Calculated properties

* ordered Zn₀.₅Hg₀.₅TiO₃ (R3, No. 146), +2.4% strain along the [0001] axis, no transverse cell relaxation: GGA-PBEsol (remark: without LO-TO splitting) ω_max(Γ) 665 cm⁻¹
* ordered Ta₀.₅Nb₁.₅Se (P4mm, No. 99): rVV10 wavenumber of the lowest-lying optical phonon at the Brillouin zone centre (negative if imaginary) 51.39 cm⁻¹
* Ta₂AsPO₁₀ (P4̄m2, No. 115): SevenNet-0 (machine-learned potential) heat of formation -2.31 eV per atom
* ordered Li₀.₅Na₀.₅AgSe (P3̄m1, No. 164): PET-OMAD-S (machine-learned potential) heat of formation -0.57 eV per atom
* Mg4ZnO5 (I4/m): LDA theoretical min. direct gap 4.123 eV
* Zr2TaNbO8F2 (P2): PET-OMAD-S (machine-learned potential) (remark: without LO-TO splitting) ω_max(Γ) 881 cm⁻¹
* Hf₂TiSi₆ (C222, No. 21): PBEsol+DMFT largest screened d-shell local moment in the paramagnetic phase 0.100 μB, maximum equal-time d-shell moment 1.621 μB, m*/m_band 1.039
* K₂SrSiO₄ (I4̄2m, No. 121): HSE06+BSE electron–hole binding energy of the lowest direct excitonic state 0.825 eV, n at 589 nm including e–h interaction 1.759
* Cu2Co2PtNi (P4/mmm): r²SCAN atomic volume 11.9 Å3/atom
* zinc-blende gallium antimonide (F4̄3m, No. 216), under 1 GPa pressure: LDA theoretical min. direct gap 0.203 eV [measured: GaSb (zinc blende, F-43m) at ambient pressure: band gap = 0.72 eV (300 K, optical absorption)]
* ZnIn₄Sb₄S (R3m, No. 160): PET-OMat-S (machine-learned potential) wavenumber of the lowest-lying optical phonon at the Brillouin zone centre (negative if imaginary) -35.05 cm⁻¹
* Zr2NbMo3 (R-3m): GGA-PBEsol DOS near EF (about ±0.2 eV) 0.654 states/eV per atom, polycrystalline shear modulus in the Voigt-Reuss-Hill approximation 60.75 GPa, E_Hill 164.5 GPa, C11 276.9 GPa, C12 152.1 GPa, C13 139.1 GPa
* IrPd₇ (Fm3̄m, No. 225): GFN1-xTB (tight binding) atomic volume 15.6 Å3/atom
* TiSiO4 (I-4): MS-B86bl (remark: doubtful) hole effective mass mh* harmonically averaged over directions 1.677 m0
* Au₂ZnSiTe₄ (I4̄2m, No. 121): optB88-vdW (remark: without LO-TO splitting) ω_max(Γ) 302 cm⁻¹
* B2 quicklime: GGA-PBEsol (remark: without LO-TO splitting) ω_max(Γ) 140 cm⁻¹ [measured: CaO (Fm-3m): highest zone-centre phonon = 311 cm⁻¹]
* CaMo₂O₄ (I4₁/amd, No. 141), +2.4% strain applied along the [100] axis: r2SCANh theoretical energy gap 1.90 eV
* BaCo2F6 (P-31m), +1.6% uniaxial strain along [11-20]: r²SCAN total magnetic moment per atom 0.67 μB/atom
* Ba4Hf3O10 (I4/mmm), +0.75% shear strain between [100] and [001]: r²SCAN (remark: without LO-TO splitting) ω_max(Γ) 709 cm⁻¹
* tetragonal silver indium selenide: GGA-PBEsol heat of formation -0.37 eV per atom [measured: formation enthalpy = -241.8 kJ/mol]
* RbKLiBi (P21/m): GGA-PBEsol atomic volume 38.1 Å3/atom
* TiAu₂Ga (Fm3̄m, No. 225): GGA-PBEsol (remark: without LO-TO splitting) ω_max(Γ) 163 cm⁻¹
* Cd2STe (P3m1): HSE theoretical min. direct gap 0.884 eV
* ScIr₂Ga (Fm3̄m, No. 225): HSE wavenumber of the lowest-lying optical phonon at the Brillouin zone centre (negative if imaginary) 163.1 cm⁻¹
* Hf3W2 (R-3m): GGA-PBEsol C33 279.1 GPa, C44 65.70 GPa, Poisson's ratio from the Hill-averaged bulk and shear moduli 0.295, speed of sound (longitudinal, polycrystalline) 4.039 km/s, transverse sound velocity vt of the polycrystalline aggregate 2.176 km/s, Debye temperature (elastic) 272.0 K
* ordered AuAlSe₁.₅S₀.₅ (P1, No. 1): DD-RSH-CAM theoretical energy gap 1.86 eV
* SrCuSn (P4/nmm, No. 129): r2SCAN+SOC atomic volume 25.9 Å3/atom
* ZrTiPSe2 (P2/m): LDA (remark: doubtful: it includes the strain energy of another functional's geometry) mixing energy relative to Ti₂PSe₂ and Zr₂PSe₂ in the R3̄m structure 30.20 meV atom⁻¹
* ordered Cd₀.₂₅Hg₀.₇₅Te₀.₂₅Se₀.₇₅ (Cm, No. 8): Stillinger-Weber (force field) (remark: without LO-TO splitting) ω_max(Γ) 230 cm⁻¹
* CoRuAu₂ (I4̄m2, No. 119): OFR2 DOS near EF (about ±0.2 eV) 0.851 states/eV per atom, ⟨vF⟩ 3.046 10⁵ m/s, spin polarization ratio near the Fermi energy -46.20 %, largest local magnetic moment (spin contribution) 2.017 μB
* LiHg₂BSe₄ (I4̄, No. 82), (001) plane strained biaxially by -3%: r²SCAN (remark: without LO-TO splitting) ω_max(Γ) 578 cm⁻¹
* CsAlC2S6 (R-3): GGA-PBEsol hole effective mass mh* harmonically averaged over directions 1.379 m0, polycrystalline shear modulus in the Voigt-Reuss-Hill approximation 13.16 GPa, E_Hill 34.25 GPa, C11 68.85 GPa, C12 13.27 GPa, C13 15.25 GPa